Compound  Symmetry  System  measured  Method  Result
TaBi$_3$O$_7$  #2  -  TaBi3O7 (phase not stated): density = 9.327 g/cm³ (from XRD lattice parameters)  DFT-PBE  density ρ 9.048 g/cm^3; average distance from each atom to its closest neighbor 2.088 Å; unit-cell parameter a 6.724 Å; lattice constant b 7.010 Å; lattice constant c 7.693 Å; mean distance between the tantalum site and the 6 closest atoms 2.009 Å
B2 WMo  Pm-3m  started as CsCl type  -  revPBE  calculated E$_{gap}$ 0.00 eV
γ-CuBr  F-43m  -1% uniaxial strain along [111]  -  PET-OMAD-S (machine-learned potential)  ΔE vs. the undeformed cell 0.299 meV per atom; uniaxial stress (+ tensile, − compressive) -0.441 GPa
Zn$_2$Hg$_2$SnS$_5$  #44  -  -  DFT-PBEsol  atomic volume 23.4 A^3/atom
InScO$_3$  #155  -  -  DFT-PBEsol  electron effective mass 0.34 m_e
ZnHg$_3$Se$_2$TeS  #6  -  -  DFT-PBEsol  unit-cell parameter a 7.400 Å; lattice constant b 4.275 Å; lattice constant c 7.444 Å; density ρ 7.374 g/cm^3; average distance from each atom to its closest neighbor 2.548 Å; conventional unit cell angle β 109.7 deg
Zn$_4$CdMg$_3$O$_8$  #6  -  -  DFT-PBE  hole effective mass m$_h$* harmonically averaged over directions 0.800 m_e
rock-salt strontium sulphide  -  -  volume = 27.14 Å³/atom (diffraction)  DFT-r2SCAN  atomic volume 27.6 A^3/atom
B1 aluminum nitride  -  -  AlN (P63mc): volume = 10.43 Å³/atom (diffraction)  DFT (LDA)  atomic volume 8.1 A^3/atom
chromium oxybromide  -  two-dimensional structure, -3% equibiaxial in-plane strain  -  PBE+U  electron effective mass 1.08 m_e
ordered Si$_{0.5}$Ge$_{0.5}$  #40  -  -  DFT-HSE06  calculated minimum direct band gap 1.060 eV
HgS  P63mc  -  HgS (red HgS, P3121): band gap = 2.1 eV  B3PW91  calculated E$_{gap}$ 0.00 eV